Simulation summary

B2O3-I by r2SCAN+rVV10 (remark: without LO-TO splitting) -> ω_max(Γ) 1472 1/cm
MgSiO3 (C2/m) by DFT (r2SCAN) (remark: without LO-TO splitting) -> ω_max(Γ) 1049 1/cm; vs measured: MgSiO3 (R-3): highest zone-centre phonon 802 cm⁻¹ (powder, 293 K, Raman spectroscopy)
Y3NiBS7 (P63) by DFT (r2SCAN) (remark: without LO-TO splitting) -> ω_max(Γ) 628 1/cm
Mg4(BH4)(BO3)2F (P2) by r2SCAN+rVV10 (remark: without LO-TO splitting) -> ω_max(Γ) 2465 1/cm
Ba3(BO3)2 (R-3c) by DFT (r2SCAN) (remark: without LO-TO splitting) -> ω_max(Γ) 1208 1/cm
Na4InO2F3 (R-3m) by DFT (r2SCAN) (remark: without LO-TO splitting) -> ω_max(Γ) 511 1/cm
Mg2(BO3)(OH) (P21) by r2SCAN+rVV10 (remark: without LO-TO splitting) -> ω_max(Γ) 3581 1/cm